Calculated properties

crystal & space group & case & method & remark & result & expt. \\
\hline
stannite-type Cu2HgSe4Sn & - & - & PBE+rVV10L & doubtful: it includes the strain energy of another functional's geometry & enthalpy of formation -0.25 eV/atom & - \\
Sn2GeSiO8 & P2/m & -3% biaxial strain in the (001) plane & r2SCAN+D3(BJ) & - & calculated band gap 2.91 eV & - \\
ScAl2N3 & P3m1 & - & revPBE & doubtful: it includes the strain energy of another functional's geometry & enthalpy of formation -1.25 eV/atom & - \\
GeO4Sn & #65 & ε_[010] = +3%, uniaxial & SevenNet-l3i5 (machine-learned potential) & without LO-TO splitting & highest-frequency Γ mode without LO–TO splitting 720 1/cm & - \\
CuO & #131 & under 4 GPa & CHGNet 0.3.0 (machine-learned potential) & - & average volume per atom 10.8 Å³/atom & CuO (C2/c) at ambient pressure: volume 10.11 Å³/atom (diffraction) \\
BaF6Mg2 & #164 & - & PET-MAD-S 1.6+D3(BJ) (machine-learned potential) & - & average volume per atom 13.1 Å³/atom & - \\
MnPTe3 & - & two-dimensional (2D) nanosheet, +3% equibiaxial in-plane strain & DFT-PBEsol & - & net magnetization 0.32 μB per atom & - \\
InGa2PAs2 & P3m1 & -3.6% uniaxial strain along [1-100] & DFT-PBE & - & average volume per atom 24.2 Å³/atom & - \\
AlBN2 & #187 & - & rVV10 & - & average volume per atom 12.6 Å³/atom & - \\
MoSSe & P-6m2 & +0.75% biaxial strain in the (0001) plane & DFT (LDA) & without LO-TO splitting & highest-frequency Γ mode without LO–TO splitting 460 1/cm & MoSSe (Janus 2H-type monolayer, P3m1): highest zone-centre phonon 441 cm⁻¹ (monolayer, 298 K, Raman) \\
CrFe3O6 & R3 & - & PET-OMat-S (machine-learned potential) & without LO-TO splitting & highest-frequency Γ mode without LO–TO splitting 638 1/cm & - \\
FeRuS4 & #10 & - & SevenNet-l3i5 (machine-learned potential) & - & incompressibility 149 GPa & - \\
Al & #225 & - & DFT (LDA) & - & average volume per atom 15.9 Å³/atom & volume 16.60 Å³/atom (diffraction) \\
F6Rb2Sn & #147 & - & GLLB-SC & - & average electron effective mass 0.90 m_0 & - \\
HfMo2O8Zr & #21 & - & DFT-PBE & - & average volume per atom 13.7 Å³/atom & - \\
AsIn5P4 & #119 & - & LAK & - & enthalpy of formation -0.46 eV/atom & - \\
tetragonal perovskite O3RuSr & #140 & ε_[110] = +2.4%, uniaxial & DFT (LDA) & - & average volume per atom 11.7 Å³/atom & unstrained O3RuSr (Pnma): volume 12.08 Å³/atom (diffraction) \\
AlGaS6Sc2 & #146 & ε_[0001] = -2%, uniaxial & DFT-PBEsol & - & strain averaged over the two transverse directions 0.564 % & - \\
Ti5Pt3Si8 & Pm & - & DFT-r2SCAN & - & enthalpy of formation -0.60 eV/atom & - \\
Al2N4ZnZr & #6 & under 9 GPa & DFT-PBEsol & - & d_max from Zn to its first coordination shell 1.996 angstrom; volume change -4.656 % & - \\
cubic O3PbZr & #221 & - & DFT-PBEsol & - & enthalpy of formation -2.50 eV/atom & - \\
Ga2SeTe & #160 & - & PBE+D3 & - & shear modulus (VRH average) 17.64 GPa; Hill-averaged Young's modulus 43.50 GPa; C11 76.51 GPa; C12 21.02 GPa; C13 11.45 GPa & - \\
BaGaGeH & P3m1 & +3% biaxial strain in the (11-20) plane & DFT-r2SCAN & - & average volume per atom 22.5 Å³/atom & - \\
Ge2MnMo & #4 & -2% (001) biaxial strain & MACE-MPA-0 (machine-learned potential) & - & elastic strain energy 9.462 meV per atom; mean in-plane stress σ_∥ (positive = tensile) -5.291 GPa & - \\